Calculations on Sr₅Li₆ [Cmmm, no. 65] with DFT-r2SCAN yield a volume of 38.5 Å³ per atom.
Calculations on InSmS₃ [Pnma, no. 62] with r2SCAN+rVV10 yield a volume of 20.9 Å³ per atom.
With DFT-PBEsol, we obtain for Zr5CuIn3 [P63/mcm] a volume of 20.8 Å³ per atom.
With r2SCAN+rVV10, we obtain for orthorhombic copper(II) sulphide [Cmcm, no. 63] a volume of 16.5 Å³ per atom. In experiments on it, the volume is 16.71 Å³/atom (8 K, diffraction).
Calculations on Fe₄MnB₂P [I4/mcm, no. 140] with DFT-r2SCAN yield a volume of 9.8 Å³ per atom.
With DFT-r2SCAN, we obtain for Cs2BeO2 [P21/c] a volume of 22.3 Å³ per atom.
Calculations on TaMgNdCaO₆ [Pc, no. 7] with DFT-HSE06 yield a volume of 12.1 Å³ per atom.
Calculations on In2BiP [I-42d] with r2SCAN+rVV10 yield a volume of 31.0 Å³ per atom.
Calculations on InCd₂CuS₄ [I-42m, no. 121] with DFT-r2SCAN yield a volume of 23.2 Å³ per atom.
With DFT-r2SCAN, we obtain for AlMn₃Sc₂ [C2, no. 5] a volume of 17.7 Å³ per atom.
With DFT-r2SCAN, we obtain for ZnAg₂SiS₄ [Pc, no. 7] a volume of 20.9 Å³ per atom.
Calculations on Hf₅Ga₂N₃ [R-3m, no. 166] with DFT-r2SCAN yield a volume of 14.6 Å³ per atom.
With DFT-r2SCAN, we obtain for Hf₄C₃N [C2/m, no. 12] a volume of 12.3 Å³ per atom.
Calculations on Ru₃MoY₂ [R-3m, no. 166] with r2SCAN+rVV10 yield a volume of 18.0 Å³ per atom.
With DFT-HSE06, we obtain for BiInTe [P21/m] a volume of 35.6 Å³ per atom.
Calculations on LaSe2 [P21/c] with DFT-r2SCAN yield a volume of 26.4 Å³ per atom.